1. In1 Sb3 Te4 Y8 (R-3m): r2SCAN+rVV10 formation energy -1.42 eV/atom
2. lanthanum platinum silicide (LaPtSi) (P-6m2): r2SCAN formation energy -1.22 eV/atom
3. Br2 Gd2 Si1 (P-3m1): r2SCAN+rVV10 formation energy -1.54 eV/atom
4. Hf-Nb-Sn compound Hf2NbSn (P4/mmm): r2SCAN formation energy -0.28 eV/atom
5. palladium silicide (Pd5Si) (Cm): r2SCAN formation energy -0.35 eV/atom
6. Ag1 Bi1 Ge2 Se6 (C2/c): r2SCAN+rVV10 formation energy -0.25 eV/atom
7. potassium americium molybdenum oxide (K5AmMo4O16) (P2/m): r2SCAN formation energy -2.38 eV/atom
8. sodium lithium technetium oxide (NaLi2TcO4) (I-42m): r2SCAN formation energy -1.87 eV/atom
9. C1 Mn6 N1 (R-3): r2SCAN formation energy -0.17 eV/atom
10. Nb-Pd-Sn compound Nb2PdSn (Immm): r2SCAN formation energy -0.32 eV/atom
11. CaEu2MoO6 (P21/c): r2SCAN formation energy -2.97 eV/atom
12. magnesium manganese gallium nitride (Mg2MnGaN4) (Pmn21): r2SCAN formation energy -0.65 eV/atom
13. Bi2MgPtO6 (P21/c): r2SCAN formation energy -1.44 eV/atom
14. Sr-Ca-Ag compound SrCaAg (I4mm): r2SCAN formation energy -0.17 eV/atom
15. Cu3Ag (C2/c): r2SCAN formation energy 0.10 eV/atom
16. americium hafnium oxide (Am6HfO12) (R-3): r2SCAN formation energy -3.33 eV/atom
17. yttrium copper aluminum germanide (Y3CuAl3Ge2) (P-62m): r2SCAN formation energy -0.73 eV/atom
18. Cu-Ag-Zn compound Cu2AgZn2 (C2/m): r2SCAN formation energy -0.03 eV/atom
19. PdCu2Zn6 (P-62m): r2SCAN formation energy -0.15 eV/atom
20. gadolinium cobalt bromide (Gd2Co2Br) (P-6m2): r2SCAN formation energy -0.70 eV/atom
21. Li-Sr-Tl compound LiSr6Tl (I4/mmm): r2SCAN formation energy -0.15 eV/atom
22. C14H14Mn2NO8P (P-1): r2SCAN+rVV10 formation energy -0.43 eV/atom
23. V-Pt-Sn compound VPt6Sn (P4/mmm): r2SCAN formation energy -0.46 eV/atom
24. ScAuIn (P-62c): r2SCAN formation energy -0.75 eV/atom
25. C1 La6 N1 Sn2 (Fm-3m): r2SCAN formation energy -0.88 eV/atom
26. Ba(OH)I·4H2O (P-1): r2SCAN+rVV10 formation energy -1.34 eV/atom
27. La3Al2Ge2 (C2/m): r2SCAN formation energy -0.76 eV/atom
28. C16H15NOS (Cc): r2SCAN+rVV10 formation energy -0.07 eV/atom
29. O4 Sc1 Se1 (Pc): r2SCAN formation energy -1.97 eV/atom
30. Hf2GaC (R3m): r2SCAN formation energy -0.81 eV/atom
31. calcium copper tin germanide (Ca2Cu4Sn3Ge) (P-4m2): r2SCAN formation energy -0.30 eV/atom
32. Cl1 O1 Tm1 (R-3m): r2SCAN+rVV10 formation energy -3.59 eV/atom; vs experiment: formation enthalpy -994.6 kJ/mol, or -3.436 eV/atom (powder, 298 K, oxide melt drop solution calorimetry)